Calculated properties

compound  symmetry  system  functional  remark  result  expt.
Zn3SeTe2  I-4m2  neutral point defect V_Se, 30-atom cell  DFT-PBEsol  -  average outward displacement of the defect's nearest neighbors 0.032 Å; maximum host-atom displacement 0.770 Å  -
PtPd3Ni2Si3  Amm2  (010) face, 21.1 Å film  SevenNet-l3i5 (machine-learned potential)  -  E_surf 1.55 J/m^2  -
sodium bismuth sulfide  Fdd2  (100) face, 8.1 Å film  DFT-PBE  -  CBM depth below vacuum 3.09 eV  -
Y3Au2  P4/mbm  (100) face, 4.0 Å film  DFT-PBEsol  -  mean nearest-neighbour distance 2.857 Å; vertical distance between the film's topmost and bottommost nuclei 2.611 Å; smallest interatomic separation 2.847 Å  -
RbInS2  I-42d  (110) surface, 5.2 Å film  vdW-DF-C09  -  CBM depth below vacuum 1.85 eV  -
cubic strontium titanate  Pm-3m  vanadium on the titanium site, 25% V  HSEsol  -  calculated widest band gap in the vicinity of the Fermi level 1.988 eV; calculated highest occupied to lowest unoccupied eigenvalue gap 0.000 eV; total magnetic moment per cell 1 μB; largest single-site spin moment (m_max) 0.856 μB  undoped SrTiO3 (perovskite, Pm-3m): band gap 3.1 eV (indirect)
NaLiGa2Te4  I-4  (100) face, 13.5 Å film  DFT-PBEsol  -  CBM depth below vacuum 3.83 eV  -
In7GaTeSe7  P3m1  Sb substituting for Se (site 4 of 7), 1 in 28  r2SCAN+D3(BJ)-ATM  doubtful: the moment doesn't fit the electron count, so bands are partly filled on this k-mesh  total magnetic moment per cell 0.892 μB; largest single-site spin moment (m_max) 0.121 μB  -
Hg4ZnSeTe4  R3m  (11-20) face, 6.7 Å film  DFT (LDA)  -  CBM depth below vacuum 4.23 eV  -
zinc-blende GaN  F-43m  (110) surface, 7.9 Å film  DFT (LDA)  -  E_vac − E_VBM 6.12 eV  GaN (P63mc): ionisation energy 7.5 eV (p-type; sum of electron affinity and band gap)
TiTaAl2  Pmmm  (110) surface, 4.6 Å film  DFT-PBEsol  -  electron work function 4.66 eV  -
GeSiO4  P21212  (010) face, 4.7 Å film  MACE-MPA-0 (machine-learned potential)  -  E_surf 0.59 J/m^2  -
WAs2  C2/m  (100) surface, 4.0 Å film  DFT-PBE  -  calculated electronic band gap 0.00 eV  -
cesium lead bromide  I4/mcm  -  DFT-PBEsol  -  V/N 39.2 Å^3/atom  CsPbBr3 (Pnma): volume 39.83 Å³/atom (diffraction)
CaZrIn3Sn3  P4mm  neutral point defect V_Ca, 32-atom cell, from the pure elements  DFT-PBE  -  formation energy E_f 1.54 eV  -
Ag4Cu3Al  Pmm2  point defect Cd_Ag (next to 10 Ag and 2 Cu), 12.5% Cd  DFT-PBEsol  -  lattice constant a 2.819 Å; unit cell dimension b 8.815 Å; unit cell dimension c 4.729 Å; doped-site bond distance d_avg, averaged over the 12 nearest neighbours 2.807 Å; volume change per atom 1.159 %  -
GeH  P-3m1  sheet, 3 layers  DFT (LDA)  -  E_vac − E_VBM 5.00 eV  -
calcite-type chromium borate  -  -  DFT-PBEsol  -  largest single-site spin moment (m_max) 2.407 μB  -
IrCuAl4  R-3m  -  PET-OMAD-S (machine-learned potential)  -  V/N 16.3 Å^3/atom  -
NaFeAs  P4/nmm  Hf substituting for Na, 1 in 8  SevenNet-l3i5 (machine-learned potential)  -  energy of substitution 0.08 eV  -
Sc3CoC4  Immm  (100) face, 5.1 Å film  DFT-PBEsol  -  density of electronic states g(E) within roughly 0.2 eV on either side of the Fermi level 0.874 states/eV per atom  -
gold  I4/mmm  (100) face, 8.5 Å film  DFT (LDA)  -  electron work function 5.31 eV  Au (fcc, Fm-3m): work function 5.22 eV (single crystal, (100) face)
MgIn2HfO6  P-3m1  (11-20) face, 3.5 Å film  DFT-r2SCAN  -  calculated direct band gap 2.570 eV  -
WMo3S8  Pmm2  -  r2SCAN+rVV10  -  calculated widest band gap in the vicinity of the Fermi level 0.859 eV; calculated highest occupied to lowest unoccupied eigenvalue gap 0.859 eV  -